With SevenNet-l3i5 (machine-learned potential), we obtain for tetragonal CoNi5In2 in I4/mmm a volume of 13.1 Å³ per atom.
With PBEsol, we obtain for monoclinic Hg5ZnS4TeSe in Pm (at 1 GPa) a volume of 25.9 Å³ per atom.
With rVV10, we obtain for monoclinic C4S6 in P2_1/c a volume of 18.6 Å³ per atom.
Calculations on monoclinic CuBiO2 in P2_1/m with MACE-MPA-0+D3(BJ) (machine-learned potential) yield a volume of 16.0 Å³ per atom.
Measurements on unstrained BiFeO3 (R3c) find a volume of 12.36 Å³/atom (296 K, diffraction). With SevenNet-l3i5 (machine-learned potential), we obtain for rhombohedral bismuth iron oxide (+1% biaxial strain in the (11-20) plane) a volume of 13.1 Å³ per atom.
Calculations on tetragonal Mn2RuZnC in P4/mmm with PET-OMat-S (machine-learned potential) (remark: not the ground state) yield a volume of 12.1 Å³ per atom.
With Stillinger-Weber (force field), we obtain for rhombohedral Zn6S3Se2Te in R3m a volume of 22.5 Å³ per atom.
With PBEsol, we obtain for Sr2TeSe in P4/mmm a volume of 29.7 Å³ per atom.
With r2SCAN+rVV10, we obtain for trigonal Nb2MoSe4Te2 in P3m1 a volume of 24.2 Å³ per atom.
In experiments on unstrained NiS2 (Pa-3), the volume is 15.24 Å³/atom (135 K, diffraction). Calculations on hexagonal nickel disulphide (NiS2) in P6_3mc (-2.4% uniaxial strain along [11-20]) with r2SCAN+D3(BJ) yield a volume of 16.0 Å³ per atom.
Calculations on orthorhombic Sc3Mn2IrSnGe2 in Amm2 (+1.5% uniaxial strain along [010]) with MACE-MPA-0 (machine-learned potential) yield a volume of 17.8 Å³ per atom.
With SevenNet-l3i5 (machine-learned potential), we obtain for orthorhombic Cs2PdF3I in Amm2 a volume of 29.0 Å³ per atom.